DFT results

Q: What does r²SCAN+D3(BJ) give for ScGaO3 (Cm)?
A: The volume is 11.1 Å³ per atom.

Q: What does DFT-PBE give for cadmium indium aluminum oxide (CdInAlO$_4$) (#74) ((001) plane strained biaxially by +3%)?
A: The volume is 12.8 Å³ per atom.

When LiAg2Sn (Fm-3m) is measured, the volume is 17.90 Å³/atom (293 K, diffraction).
Q: What does PET-MAD-S 1.6 (machine-learned potential) give for Heusler LiAg$_2$Sn?
A: The volume is 18.1 Å³ per atom.

Q: What does r²SCAN+SOC give for lead hafnium titanium oxide (Pb$_2$HfTiO$_6$) (#107)?
A: The volume is 13.4 Å³ per atom.

Q: What does PET-OMat-S (machine-learned potential) give for zirconium titanium nitride (Zr$_3$TiN$_4$) (#166) ((0001) plane strained biaxially by -3%)?
A: The volume is 11.1 Å³ per atom.

As measured, CdTe (F-43m) has a volume of 34.01 Å³/atom (diffraction).
Q: What does AM05 give for cubic CdTe?
A: The volume is 34.8 Å³ per atom.

Task: estimate the GFN1-xTB (tight binding) result for Nb2WMoSe8 (Pmm2) (+1% biaxial strain in the (010) plane).
Answer: volume 18.9 Å³ per atom

Q: What does SevenNet-l3i5 (machine-learned potential) give for intermetallic Nb$_6$AlIn (#200)?
A: The volume is 18.4 Å³ per atom.

Task: estimate the DFT-PBE result for As1 Br1 Na1 Y1 (#160) (at 6 GPa).
Answer: volume 23.9 Å³ per atom

Q: What does PET-OMat-S (machine-learned potential) give for Cu1 Ge1 In2 O6 (#187)?
A: The volume is 12.1 Å³ per atom.

Q: What does DFT-PBE give for intermetallic ScFeAl (#38)?
A: The volume is 16.0 Å³ per atom.

Q: What does PET-OMat-S (machine-learned potential) give for scandium indium gallium oxide (ScIn$_2$GaO$_6$) (#187) (at 4 GPa)?
A: The volume is 12.3 Å³ per atom.